ZnSiN2 (I-42d), Ga substituting for Zn, 1 in 10 by SOGGA11 → calculated widest gap near the Fermi level 3.028 eV, calculated gap between filled and empty levels 0.000 eV
monoclinic Li2MnBr5 (lithium manganese bromide) (No. 8), Sn substitutional on Mn, 1 in 4 by HSE06 hybrid DFT (remark: doubtful: the moment doesn't fit the electron count, so bands are partly filled on this k-mesh) → calculated widest gap near the Fermi level 1.443 eV, calculated gap between filled and empty levels 0.000 eV, net spin moment of the cell 4 μB, largest spin moment on one atom 4.349 μB
rhombohedral Zr6CI12 (No. 148), Br substitutional on I (3-fold site), 1 in 24 by DFT-LDA → calculated widest gap near the Fermi level 1.034 eV, calculated gap between filled and empty levels 0.211 eV
Ag2VAsO6 (P-1), Ti substituting for V, 1 in 4 by B3LYP → calculated widest gap near the Fermi level 2.240 eV, calculated gap between filled and empty levels 0.619 eV, net spin moment of the cell 1 μB, largest spin moment on one atom 0.318 μB
MgSiO3 post-perovskite (Cmcm) by HSE06 hybrid DFT → calculated widest gap near the Fermi level 7.099 eV, calculated gap between filled and empty levels 7.099 eV; vs measured: MgSiO3 (enstatite, Pbca): band gap 8.8 eV (300 K, normal-incidence specular reflectance)
Ag3PSe4 (Pmn21), Bi substituting for Se (site 1 of 3), 1 in 16 by HISS → calculated widest gap near the Fermi level 0.833 eV, calculated gap between filled and empty levels 0.833 eV, net spin moment of the cell 1 μB, largest spin moment on one atom 0.283 μB
rhombohedral Sr2AsI (No. 166), Bi substitutional on Sr, 1 in 14 by MS-B86bl → calculated widest gap near the Fermi level 1.247 eV, calculated gap between filled and empty levels 0.178 eV
Ba2TiSe4 (P21/m), neutral O interstitial, 28-atom cell by HSE06 hybrid DFT → calculated widest gap near the Fermi level 2.772 eV, calculated gap between filled and empty levels 2.772 eV
monoclinic Cd3Zn2SSe4 (No. 8), neutral Se interstitial, 30-atom cell by r2SCAN meta-GGA → calculated widest gap near the Fermi level 0.988 eV, calculated gap between filled and empty levels 0.988 eV
hexagonal RbScSe2O6 (No. 186), Cl substitutional on O (4-fold site), 1 in 24 by r2SCAN meta-GGA → calculated widest gap near the Fermi level 1.758 eV, calculated gap between filled and empty levels 0.772 eV; vs measured: undoped RbScSe2O6 (P63mc): optical gap 4.9 eV (298 K, UV-vis diffuse reflectance)
Ba2CdSb2 (Cmc21) by HSE06 hybrid DFT → calculated widest gap near the Fermi level 1.059 eV, calculated gap between filled and empty levels 1.059 eV
monoclinic Ga2AlPAs2 (No. 8), Se substitutional on As, 1 in 10 by HSE06 hybrid DFT → calculated widest gap near the Fermi level 2.030 eV, calculated gap between filled and empty levels 0.000 eV